- Cr₃Fe (space group Fm-3m): GGA-PBE (remark: not the ground state; doubtful) ΔE_mix vs. Im-3m Cr and Im-3m Fe 113.8 meV atom⁻¹
- wurtzite MgO (space group P63mc), In substituting for Mg, 1 in 18: DFT-LDA (remark: doubtful: it includes the strain energy of another functional's geometry) ΔE_sub 3.61 eV
- ordered InP₀.₅Sb₀.₅(11-20) surface (space group R3m), 8.9 Å thick film: GGA-PBE valence band maximum below the vacuum level 4.85 eV
- AlB₂N₃ (space group Cm), neutral V_N defect (next to 2 B), supercell size: 30 atoms: PBE0@PBE calculated E_LUMO − E_HOMO 2.207 eV, total spin moment ms of the cell 1 μ_B, largest atomic spin magnetic moment 0.067 μ_B
- AgTlSe (space group Pnma), (010) surface, 11.5 Å film: PBE0@PBE calculated band gap Eg 2.22 eV
- BaH₂ (space group Pnma): GGA-PBEsol unit-cell parameter a 6.694 angstrom, length of lattice vector b 4.120 angstrom, c lattice constant 7.757 angstrom, density 4.326 g/cm³, average nearest-neighbor distance 2.639 angstrom, smallest interatomic separation 2.568 angstrom; vs measured: a = 6.81, b = 4.168, c = 7.87 Å (powder X-ray diffraction, on the paper's own axes), density = 4.15 g/cm³ (distorted PbCl2 type)
- r-BN (space group R3m), sheet, 1 layer: DFT-LDA valence band maximum below the vacuum level 6.22 eV
- In₂GaSb₃ (space group P3m1): optB88-vdW density of electronic states g(E) within roughly 0.4 eV on either side of the Fermi level 0.051 states/eV per atom
- ordered PbS₀.₅Se₀.₅(11-20) surface (space group R-3m), 6.5 Å thick film: GGA-PBEsol (remark: doubtful: it includes the strain energy of another functional's geometry) E_surf 0.71 J/m^2
- ordered W₀.₅Mo₀.₅GeSi (space group C2/m): optB86b-vdW (remark: doubtful: it includes the strain energy of another functional's geometry) ΔEf -0.19 eV atom⁻¹
- NdRh₂Si₂(100) surface (space group I4/mmm), 4.1 Å thick film: GGA-PBEsol (remark: 4f levels left out) calculated band gap Eg 0.00 eV
- Be₂Co₄GaGe (space group R-3m): GGA-PBEsol ΔEf -0.36 eV atom⁻¹
- ordered GaAs₀.₅Sb₀.₅ (space group R3m): r2SCAN meta-GGA unit-cell parameter a 4.178 angstrom, c lattice constant 40.93 angstrom
- rock-salt NaCl (space group Fm-3m), (110) surface, 4.0 Å film: MS2 conduction band minimum below the vacuum level 1.73 eV; vs measured: NaCl (Fm-3m): electron affinity = 0.8 eV (published photoelectric threshold minus luminescence-excitation gap)
- ordered Ge₀.₉Si₀.₁ (space group R3m): GGA-PBE c33 139.2 GPa, c44 42.11 GPa
- Pt2Ga3 (space group P-3m1), (0001) surface, 10.4 Å film: WC (remark: doubtful: it includes the strain energy of another functional's geometry) E_surf 1.16 J/m^2